DFT results

DFT-LDA predicts that hexagonal ScCu2 (P6/mmm) has a D(E) averaged from about 0.2 eV below to about 0.2 eV above E_F of 0.694 states/eV per atom and an avg. Fermi velocity v_F of 4.370 10⁵ m/s. DFT (r2SCAN) gives tetragonal BaPtZn2Sn (I4mm) a D(E) averaged from about 0.2 eV below to about 0.2 eV above E_F of 0.423 states/eV per atom, a polarization-averaged intraband plasma energy of 4.143 eV, an intraband plasma frequency ω_p (E ∥ ab) of 4.087 eV, an intraband plasma frequency ω_p (E ∥ c) of 4.253 eV, a direction-averaged ρλ of 20.02 10⁻¹⁶ Ω m² and a basal-plane resistivity scaling figure of merit (ρ_0λ) of 18.44 10⁻¹⁶ Ω m². DFT (r2SCAN) predicts that triclinic CuNb2S5O (P1) (uniaxial [010] strain of +4.5%) has a D(E) averaged from about 0.2 eV below to about 0.2 eV above E_F of 0.303 states/eV per atom, an energy relative to the unstrained structure of 6.793 meV/atom and a uniaxial stress σ (positive in tension) of 2.243 GPa. DFT (PBEsol) gives tetragonal Ti2Rh (I4/mmm) (remark: doubtful: the average over energy may be far from the value at the Fermi level itself, and can even change the other way) a D(E) averaged from about 0.2 eV below to about 0.2 eV above E_F of 0.480 states/eV per atom. DFT (r2SCAN) predicts that hexagonal dihafnium sulfide (Hf2S) (P6_3/mmc) ((0001) in-plane biaxial strain of -0.75%) (remark: doubtful) has a D(E) averaged from about 0.2 eV below to about 0.2 eV above E_F of 0.448 states/eV per atom. DFT (r2SCAN) predicts that hexagonal silver copper sulfide (AgCuS) (P6_3/mmc) has a D(E) averaged from about 0.2 eV below to about 0.2 eV above E_F of 0.041 states/eV per atom. LDA (VWN) predicts that hexagonal ScCdGa (P-6m2) has a D(E) averaged from about 0.2 eV below to about 0.2 eV above E_F of 0.682 states/eV per atom and an avg. Fermi velocity v_F of 4.525 10⁵ m/s. r2SCAN+SOC gives B19 MoIr (-3% axial strain along [001] at fixed cross-section) a D(E) averaged from about 0.2 eV below to about 0.2 eV above E_F of 0.624 states/eV per atom, an avg. Fermi velocity v_F of 5.843 10⁵ m/s, an energy relative to the unstrained structure of 26.20 meV/atom and a uniaxial stress σ (positive in tension) of -19.64 GPa. DFT (PBEsol) gives trigonal Co2Al2Si (P-3m1) (uniaxial [0001] strain of +1%) a D(E) averaged from about 0.2 eV below to about 0.2 eV above E_F of 0.608 states/eV per atom, an energy relative to the unstrained structure of 0.995 meV/atom and a uniaxial stress σ (positive in tension) of 2.599 GPa. DFT-LDA gives trigonal HfTi2C2N (P3m1) a D(E) averaged from about 0.2 eV below to about 0.2 eV above E_F of 0.217 states/eV per atom. DFT (PBEsol) gives Ba2Au2In (Immm) a D(E) averaged from about 0.2 eV below to about 0.2 eV above E_F of 0.675 states/eV per atom, an arithmetic mean of the Voigt and Reuss shear moduli of 16.54 GPa, a VRH-averaged elastic modulus E of 44.11 GPa, a polarization-averaged intraband plasma energy of 3.917 eV, a direction-averaged ρλ of 16.86 10⁻¹⁶ Ω m² and a polycrystalline Poisson's ratio ν (Hill average) of 0.333. DFT-LDA gives cubic LiPd2In (Fm-3m) a D(E) averaged from about 0.2 eV below to about 0.2 eV above E_F of 0.413 states/eV per atom and an avg. Fermi velocity v_F of 7.414 10⁵ m/s. DFT (PBEsol) gives MoP (P-6m2) (+1.5% shear strain between [0001] and [11-20]) a D(E) averaged from about 0.2 eV below to about 0.2 eV above E_F of 0.387 states/eV per atom, an avg. Fermi velocity v_F of 6.273 10⁵ m/s, a polarization-averaged intraband plasma energy of 5.541 eV, a direction-averaged ρλ of 11.13 10⁻¹⁶ Ω m², an energy relative to the unstrained structure of 1.791 meV/atom and a shearing stress (τ) of 2.726 GPa. DFT-LDA gives cubic VMnGa2 (F-43m) a D(E) averaged from about 0.2 eV below to about 0.2 eV above E_F of 0.158 states/eV per atom and an avg. Fermi velocity v_F of 2.222 10⁵ m/s. DFT-LDA gives BaLaAu2Sn2 (P-3m1) (+1% uniaxial strain along [0001]) a D(E) averaged from about 0.2 eV below to about 0.2 eV above E_F of 0.648 states/eV per atom. DFT (PBEsol) gives SrMg2Au (Cmcm) a D(E) averaged from about 0.2 eV below to about 0.2 eV above E_F of 0.587 states/eV per atom, an arithmetic mean of the Voigt and Reuss shear moduli of 22.02 GPa, a VRH-averaged elastic modulus E of 55.74 GPa, a polycrystalline Poisson's ratio ν (Hill average) of 0.266, a longitudinal wave speed c_L in a polycrystal of 3.561 km/s and a transverse elastic wave velocity in the polycrystal of 2.011 km/s. OFR2 gives tetragonal TaNi2Cu (P4/mmm) a D(E) averaged from about 0.2 eV below to about 0.2 eV above E_F of 1.013 states/eV per atom and an avg. Fermi velocity v_F of 2.380 10⁵ m/s. rVV10 gives monoclinic Zr4P2Se3S (Pm) (uniaxial [100] strain of -1.5%) (remark: doubtful) a D(E) averaged from about 0.2 eV below to about 0.2 eV above E_F of 0.366 states/eV per atom. optB88-vdW predicts that tetragonal Ta3TiW4 (P4/mmm) has a D(E) averaged from about 0.2 eV below to about 0.2 eV above E_F of 0.978 states/eV per atom. hybrid DFT (HSE06) gives cubic LaYGaSi (F-43m) a D(E) averaged from about 0.2 eV below to about 0.2 eV above E_F of 0.481 states/eV per atom, an avg. Fermi velocity v_F of 5.682 10⁵ m/s, a C11 of 53.48 GPa, a C12 of 71.32 GPa and a C44 of 20.52 GPa. DFT-LDA gives Ni4N (Pm-3m) (-1.2% biaxial strain in the (001) plane) a D(E) averaged from about 0.2 eV below to about 0.2 eV above E_F of 1.627 states/eV per atom, a spin polarization near the Fermi level of -44.23 % and a maximum atom-resolved spin moment of 0.599 μ_B. DFT (PBEsol) gives cubic LaScAl2 (Fm-3m) (in the LaScZn2 lattice) a D(E) averaged from about 0.2 eV below to about 0.2 eV above E_F of 0.401 states/eV per atom, an avg. Fermi velocity v_F of 4.285 10⁵ m/s, a polarization-averaged intraband plasma energy of 3.484 eV and a direction-averaged ρλ of 22.58 10⁻¹⁶ Ω m². r2SCAN+rVV10 predicts that tetragonal PdAgZn (I4mm) has a D(E) averaged from about 0.2 eV below to about 0.2 eV above E_F of 0.290 states/eV per atom and an avg. Fermi velocity v_F of 8.868 10⁵ m/s. LDA (VWN) gives tetragonal WFe3Si2 (P4/mmm) a D(E) averaged from about 0.2 eV below to about 0.2 eV above E_F of 0.545 states/eV per atom. DFT-LDA predicts that tetragonal Ta5W (P4/mmm) has a D(E) averaged from about 0.2 eV below to about 0.2 eV above E_F of 1.069 states/eV per atom. HISS predicts that cubic Li2IrGa (F-43m) has a D(E) averaged from about 0.2 eV below to about 0.2 eV above E_F of 0.237 states/eV per atom and an avg. Fermi velocity v_F of 10.23 10⁵ m/s. When Mn3Ge (Pm-3m) is measured, the ordered moment is 0.87 μB (powder, for Mn, saturation magnetisation per Mn). DFT-LDA gives L12 Mn3Ge a D(E) averaged from about 0.2 eV below to about 0.2 eV above E_F of 1.118 states/eV per atom, an avg. Fermi velocity v_F of 1.965 10⁵ m/s, a spin polarization near the Fermi level of 66.03 % and a maximum atom-resolved spin moment of 1.575 μ_B. SG4 gives hexagonal Cd4Pt2InAl (P-6m2) a D(E) averaged from about 0.2 eV below to about 0.2 eV above E_F of 0.217 states/eV per atom. mBEEF predicts that ZrTiTe4 (C2/m) has a D(E) averaged from about 0.2 eV below to about 0.2 eV above E_F of 0.321 states/eV per atom. vdW-DF2 predicts that BaScMg (Imma) has a D(E) averaged from about 0.2 eV below to about 0.2 eV above E_F of 1.701 states/eV per atom. DFT (PBEsol) predicts that Zn4N2BrI (R-3m) has a D(E) averaged from about 0.2 eV below to about 0.2 eV above E_F of 0.109 states/eV per atom, a C11 of 175.9 GPa, a C12 of 77.32 GPa, a C13 of 50.55 GPa, a C33 of 126.9 GPa and a C44 of -0.99 GPa. DFT (r2SCAN) gives tetragonal HfRhCuSi2 (I-4m2) a D(E) averaged from about 0.2 eV below to about 0.2 eV above E_F of 0.420 states/eV per atom.